First-principles data

1. In$_{4}$AlGaN$_{6}$ (Pm, no. 6), under uniaxial strain of +1% in the [100] direction: PBEsol atomic volume 14 Å³ per atom
2. chalcopyrite-type zinc tin antimonide: PET-OMAD-S (machine-learned potential) atomic volume 31 Å³ per atom
3. TlMgAlI2Br4 (C2): PBEsol atomic volume 33 Å³ per atom
4. ScPdPtZn (F$\bar{4}$3m, no. 216): r2SCAN atomic volume 16 Å³ per atom
5. MoSSe (Pnma, no. 62): r2SCAN atomic volume 18 Å³ per atom
6. Ca2Al2Se5 (Ima2): LDA atomic volume 23 Å³ per atom
7. Ca$_{3}$Pd$_{6}$SnPb$_{2}$ (Immm, no. 71): r2SCAN atomic volume 20 Å³ per atom
8. Ag2FeSnS4 (Fmm2): BEEF-vdW atomic volume 24 Å³ per atom [experiment: Ag2FeSnS4 (I-42m): volume = 22.57 Å³/atom (diffraction)]